First-principles data

r2SCAN meta-GGA gives a (211)-oriented surface of Si$_2$Zr$_3$ in P4/mbm, No. 127 a surface formation energy of 2.0 J m-2.
r2SCAN meta-GGA gives the (110) surface of FeAu in P4/nmm a WF of 4.7 eV.
HSE06 hybrid DFT predicts that AtCuIn$_{31}$P$_{31}$ in R3m, No. 160 has a calculated bandgap energy of 1.2 eV.
GW (G0W0 from r²SCAN) predicts that AlS in P63/mmc has a calculated bandgap energy of 2.8 eV.
r²SCAN+U+rVV10 gives CrF$_6$Si in P$\bar{1}$, No. 2 (remark: the magnetic order is undecided) a total magnetic moment per atom of 0.5 μ_B/atom.
r2SCAN meta-GGA predicts that Ta3Ni11H2Te2 in I4/mmm (no spin) has a calculated bandgap energy of 0.0 eV.
r2SCAN meta-GGA gives Sc2SnO in P3121 a total magnetic moment per atom of 0.0 μ_B/atom.
r2SCAN meta-GGA gives As$_4$NbO$_{20}$Ta$_3$ in P2$_1$, No. 4 a bulk modulus of 51 GPa.
r2SCAN meta-GGA predicts that Ta2Be17 in R-3m has an E$_f$ of -0.2 eV atom⁻¹.
r2SCAN meta-GGA predicts that TiMo2Sb in P4/nmm has a total magnetic moment per atom of 0.0 μ_B/atom.
HSE06 hybrid DFT predicts that CsLu$_7$Na$_2$O$_{12}$ in C2/m, No. 12 has a calculated bandgap energy of 5.6 eV.
r2SCAN meta-GGA predicts that Ba4IrPb12 in Im-3m has a G-modulus of 20 GPa and an E of 51 GPa.
r2SCAN meta-GGA predicts that Pt2NiB in Pnma, no. 62 has a mass density of 15.61 g/cm^3, a decomposition energy ΔE$_d$ (compound minus competing phases) of 41 meV/atom, a cohesive energy of 5.76 eV atom⁻¹ and a DOS at E$_F$ of 0.58 per eV per atom.
HSE06 hybrid DFT predicts that AlGeTe in R-3m has a calculated bandgap energy of 1.2 eV.
r²SCAN+rVV10 gives a (101)-oriented surface of HfSSe$_2$ in P2$_1$/m, No. 11 a surface formation energy of 0.4 J m-2.
r²SCAN+rVV10 gives potassium triiodide in Cmcm, No. 63 a volume per atom of 43 A^3/atom.
r2SCAN meta-GGA gives BaSc$_2$Se$_4$ in Pnma, No. 62 a G-modulus of 35 GPa and an E of 87 GPa.
r2SCAN meta-GGA predicts that Mn3Co20B6 in Fm-3m has a bulk modulus of 201 GPa.
r2SCAN meta-GGA gives a (211)-oriented surface of Bi$_5$La$_3$O$_{12}$ in I$\bar{4}$3m, No. 217 (remark: may be polar) a surface formation energy of 0.8 J m-2.
r²SCAN+rVV10 gives Nb22Se5S6 in C2/m an E$_f$ of -0.7 eV atom⁻¹.
HSE06 hybrid DFT predicts that BiH$_2$LiO$_4$ in P1, No. 1 has a calculated smallest direct gap of 2.94 eV.
r2SCAN meta-GGA gives In$_2$Mg$_3$O$_{12}$Si$_3$ in Ia$\bar{3}$d, No. 230 a volume per atom of 11 A^3/atom.
HSE06 hybrid DFT gives Ag3AlSb2S6 in R-3 a calculated bandgap energy of 2.0 eV.
DD-RSH-CAM predicts that AlSi2C2N in P3m1 has a calculated DD-RSH-CAM direct–fundamental gap difference E$_g$,dir − E$_g$ of 1.61 eV.
band alignment in G0W0 (on r²SCAN's bands) predicts that the (11-24) surface of Rb4Y2CdHfO8 in P312 (remark: about 0.5 eV less on a face of like energy; a learned potential puts a cut that couldn't be used 0.16 J/m² lower) has an ionisation energy of the most stable surface (G₀W₀) of 5.92 eV and a G0W0 electron affinity of 0.64 eV.
r2SCAN meta-GGA predicts that Ac$_2$CuO$_4$ in I4/mmm, No. 139 has a bulk modulus of 126 GPa.
derived from a search for surface states (r²SCAN+rVV10) predicts that Be$_4$MgTe$_5$ in Cmc2$_1$, No. 36 (remark: may differ on a face or cut of like energy) has a semi-local surface gap normalised to the bulk value, E$_g$,surf/E$_g$,bulk of 96 %.
r²SCAN+rVV10 predicts that the (100) surface of Hg4TeS3 in Pmn21 has a surface formation energy of 0.2 J m-2.
DD-r²SCANH with spin-orbit coupling predicts that BeY3BS7 in P63, no. 173 has a lowest direct band-to-band transition energy minus band gap in DD-r2SCANH of 0.05 eV.
r2SCAN meta-GGA gives Ge$_5$KY$_4$ in Pmma, No. 51 a maximum on-site magnetic moment of 0.01 μB, a saturation magnetic polarisation J$_s$ of 0.01 T and a spin polarization ratio at the Fermi energy (absolute value) of 0.00 %.
r²SCAN with the RPA's correction predicts that the neutral O vacancy in Ba$_2$O$_6$RuTa in Fm$\bar{3}$m, No. 225 has an O vacancy formation energy with RPA correction of 4.92 eV.
Measurements on NaTaO3 (orthorhombic perovskite, Pnma) find a formation enthalpy of -1378 kJ/mol (powder, 298 K, oxide melt solution calorimetry with thermochemical cycle). r2SCAN meta-GGA gives sodium tantalum oxide in R$\bar{3}$, No. 148 an E$_f$ of -2.9 eV atom⁻¹.